Simulation summary

* AlSb (F-43m): GGA-PBEsol bulk modulus 54 GPa; vs expt.: bulk modulus 59.3 GPa (sphalerite, 300 K, from elastic constants, ultrasonic wave propagation)
* fluorite-type AuGa₂: r2SCANh bulk modulus 89 GPa
* rutile ZnF₂: PBEsol, Reuss's bound at 300 K, on the crystal relaxed again in that bulk modulus 102 GPa; vs expt.: bulk modulus 105 GPa
* C11b WSi₂: vdW-DF3-opt2 bulk modulus 221 GPa; vs expt.: bulk modulus 222 GPa
* SmScO₃ (Pnma): rVV10 bulk modulus 165 GPa
* sinoite (Si₂ON₂): revPBE bulk modulus 133 GPa
* spinel CdCr2Se4 (Fd-3m): AM05 bulk modulus 72 GPa; vs expt.: bulk modulus 81 GPa (powder, 300 K, synchrotron XRD in helium)
* alpha-As2Te3 (C2/m): r2SCANh bulk modulus 17 GPa; vs expt.: bulk modulus 24 GPa (powder, high-pressure X-ray diffraction)